Formula & Symmetry & System & Theory & Remark & Result & measured \\
\hline
Tl$_2$HfZrS$_4$Cl$_2$ & Pm, No. 6 & - & HISS & doubtful & m$_e$* 0.90 m_0 & - \\
Cu$_3$VO$_3$Te & R3m, No. 160 & - & MS-B86bl & - & m$_h$* (harmonic average over directions) 1.760 m_0 & - \\
CrB-type molybdenum monoboride & - & biaxially strained by -0.5% in the (010) plane & LDA & - & average volume per atom 10.0 Å³/atom & unstrained MoB (I41/amd): volume 10.23 Å³/atom (diffraction) \\
Na2CaGeCl6 & R3 & -0.75% biaxial strain in the (0001) plane & PBEsol & without LO-TO splitting & highest optical phonon frequency at Γ 241 cm^-1 & - \\
diyttrium carbide electride & R$\bar{3}$m, No. 166 & - & PBEsol & - & lowest zone-centre optic mode frequency (negative when imaginary) 134.9 cm^-1 & - \\
HfZr$_2$Ti$_6$CN$_2$ & Cm, No. 8 & - & PET-OMat-S (machine-learned potential) & - & average volume per atom 15.3 Å³/atom & - \\
trigonal Pb4SSeTe2 & #156 & - & PBEsol & without LO-TO splitting & highest optical phonon frequency at Γ 182 cm^-1 & - \\
Cs$_2$CdZnP$_2$ & P$\bar{6}$m2, No. 187 & - & PBEsol & - & average volume per atom 29.7 Å³/atom & - \\
Zr6AlC & R-3 & on the lattice of Zr6AlO & PBEsol & - & phonon contribution to the basal-plane electrical resistivity at room temperature 112.0 μΩ-cm; c-axis ρ$_e$-ph at room temperature 105.0 μΩ-cm; λ$_e$-ph 0.745; electronic mean free path at room temperature 1.647 nm & - \\
La$_4$Pd$_2$Zn$_2$BC & I4/mmm, No. 139 & -2.4% uniaxial strain parallel to [100] & r²SCAN & - & cell parameter along the c axis 8.075 Å; density ρ 6.603 g/cm³; mean nearest-neighbor separation 2.485 Å; distance from boron to the closest atom in its first coordination shell 1.943 Å; longest B–X distance (X = first-shell neighbor) 1.943 Å; mean ε$_{trans}$ 0.880 % & - \\
Ag$_2$HgSiS$_4$ & I$\bar{4}$2m, No. 121 & - & LDA & doubtful: the gap is so narrow that the bands may be inverted & m$_h$* (harmonic average over directions) 1.062 m_0 & - \\
zinc-blende SiGe & - & +0.75% uniaxial strain parallel to [110] & PBEsol & - & lowest zone-centre optic mode frequency (negative when imaginary) 402.8 cm^-1; mean phonon thermal conductivity κ$_{ph}$ at a temperature of 300 K 109.4 W/m-K; isotopically pure lattice thermal conductivity κ$_{pure}$ at room temperature, averaged over x, y and z 151.4 W/m-K & - \\